Simulation summary

In the lab, BaFCl (P4/nmm) shows a = 4.39, c = 7.23 Å (E0_1 type) and a density of 4.51 g/cm³ (tetragonal, 291 K). GGA-PBE predicts that matlockite-type BaFCl has a lattice constant a of 4.431 Å, a lattice constant c of 7.328 Å, a density of 4.427 g/cm³, a mean distance to the nearest neighbour of 2.864 Å and a mean distance from Ba to its 4 nearest neighbours of 2.674 Å.
HSE gives the Sn2SSe(100) surface in No. 31 (4.1 Å film) an electron affinity of 3.9 eV.
PET-OMat-S (machine-learned potential) gives NiPtSi2 in No. 26 an energy of formation of -0.6 eV per atom.
As measured, HgIn2S4 (Fd-3m) has a density of 5.79 g/cm³ (spinel, directly measured density) and a = 10.812 Å. GGA-PBE predicts that HgIn2S4 in Fd-3m has a density of 5.489 g/cm³, a mean distance to the nearest neighbour of 2.611 Å, a lattice constant a of 11.06 Å and a mean distance from Hg to its 4 nearest neighbours of 2.594 Å.
In experiments on bulk YTaO4 (C2/c), the optical gap is 5.0 eV (single crystal, absorption edge from Tauc plots of polarized transmittance). HSE06@PBE predicts that the M'-type yttrium tantalate(010) surface (11.1 Å film) has a calculated smallest direct gap of 6.117 eV.
GGA-PBEsol predicts that NbHfO4 in No. 119 has a lattice constant a of 3.965 Å, a lattice constant c of 10.20 Å, a density of 6.944 g/cm³, a mean distance to the nearest neighbour of 2.035 Å and a shortest distance between two atoms of 2.029 Å.
GGA-PBEsol predicts that Mg6P3Br2Cl in No. 155 has a mean electron mass of 0.25 electron masses.
GGA-PBEsol predicts that a cadmium substitutional on aluminum in B2 ruthenium aluminide (1 in 16) has a density of states within about 0.4 eV of the Fermi level of 0.807 states/eV per atom.
GGA-PBE gives a (111) film of Co (about 8 Å thick, with Ni for the outermost Co) a work function of 4.9 eV.
DFT-LDA gives a 2D slab of Zn3SiGe2S9 (remark: doubtful: the cell and its end members may not have kept one structure) an energy of mixing from ZnSiS3 and ZnGeS3 as such sheets of -14.35 meV/atom.
GGA-PBEsol predicts that the (11-20) surface of TaWN2 in P3m1 (6.0 Å film) has a work function of 3.9 eV.
Measurements on (In0.25Ga0.75)2O3 (alloy) find a band gap of 4.55 eV (PLD film). revPBE predicts that Ga3InO6 in No. 146 has a calculated band gap of 2.3 eV.
optB86b-vdW predicts that a sheet of YCl3 in C2/m (1 layer) has an ionization potential of 8.4 eV.
Measurements on HfS3 (monoclinic ZrSe3-type, P21/m) find a smallest direct gap of 2.3 eV (nanostructure, UV-vis-NIR absorption). HSE06@PBE predicts that a 2D slab of hafnium trisulfide (HfS3) in No. 11 (2 layers) has a calculated smallest direct gap of 2.060 eV.
GGA-PBE gives Sn substituting for In in InGaAl2N4 in P-42m (1 in 4) a lattice constant a of 4.613 Å, a lattice constant c of 4.606 Å, a mean distance from the doped site to its 4 nearest neighbours of 2.094 Å and a change in volume per atom of 0.927 %.
DFT-LDA predicts that a tin substitutional on indium in AlInPSb in No. 156 (1 in 9) (remark: doubtful: it includes the strain energy of another functional's geometry) has a substitution energy of 0.7 eV.
GGA-PBEsol predicts that Ti4AuAgY2O12 in No. 6 has a density of 6.240 g/cm³, a mean distance to the nearest neighbour of 1.942 Å, a lattice constant a of 5.363 Å, a lattice constant b of 7.382 Å, a lattice constant c of 5.822 Å and a β of the conventional cell of 90.77 °.
GGA-PBEsol predicts that Ag substituting for Cu in La2CuAl7 in P4mm (1 in 4) has a substitution energy of 0.1 eV.
MACE-MPA-0 (machine-learned potential) gives Pt3Co2Ru2Ge2Si2 in No. 156 (remark: doubtful: the cell and its end members may not have kept one structure) an energy of mixing from Ru2Co5Ge2Si2 and Ru2Pt5Ge2Si2 in the P3m1 structure of 41.07 meV/atom.
GGA-PBE gives the Zn3SeTe2(11-20) surface in No. 156 (4.3 Å film) an electron affinity of 3.2 eV.
GGA-PBE predicts that Fe substituting for Rh in RhCuAl2 in P4/mmm (25% Fe) has a lattice constant a of 2.988 Å, a lattice constant c of 5.970 Å, a mean distance from the doped site to its 8 nearest neighbours of 2.531 Å and a change in volume per atom of -1.768 %.
GGA-PBE predicts that NbTa2C3 in No. 69 has a density of states within about 0.4 eV of the Fermi level of 0.310 states/eV per atom.
MACE-MPA-0 (machine-learned potential) predicts that TiWCr2C2 in P4mm has a volume of 11 Å³ per atom.
HSE06@PBE gives a (111)-oriented surface of silicon (Si) (6.3 Å film, hydrogen-capped) an ionization potential of 5.3 eV.
Measurements on bulk CdSnO3 (ilmenite, R-3) find a band gap of 3.07 eV. GGA-PBE predicts that the ilmenite cadmium metastannate(0001) surface in No. 148 (10.0 Å film) has a calculated band gap of 1.7 eV.
PBE+D3(BJ) gives a tantalum substitutional on molybdenum (site 1 of 3) in Mo3WS4Se4 in No. 156 (1 in 9) (remark: doubtful) a net spin moment of the cell of 0.172 μB and a largest spin moment on one atom of 0.044 μB.
r²SCAN gives the NiPd2RuGe2(001) surface in No. 115 (6.4 Å film) (remark: doubtful: it includes the strain energy of another functional's geometry) a surface energy of 1.3 J/m².
GGA-PBEsol gives a neutral Cu interstitial in NaSbTe2 in R-3m (28-atom cell, from the pure elements) a defect formation energy of 1.1 eV.
EAM (force field) predicts that NiCo2Fe3 in No. 65 (remark: doubtful: it relaxed to a cell whose proportions differ from the given one's by over 8%) has a shear modulus (Hill average) of 59.16 GPa and a Young's modulus (Hill average) of 158.8 GPa.
GGA-PBEsol predicts that the Mo3RbTe3(0001) surface in No. 176 (9.1 Å film) has a calculated band gap of 0.2 eV.
GGA-PBE gives a mercury substitutional on zinc in zinc(II) oxide (ZnO) in No. 216 (1 in 16) a substitution energy of 2.8 eV.
GGA-PBEsol gives a sulfur substitutional on nitrogen in GaW3N in No. 221 (25% S) a lattice constant a of 4.162 Å, a mean distance from the doped site to its 6 nearest neighbours of 2.219 Å and a change in volume per atom of 5.881 %.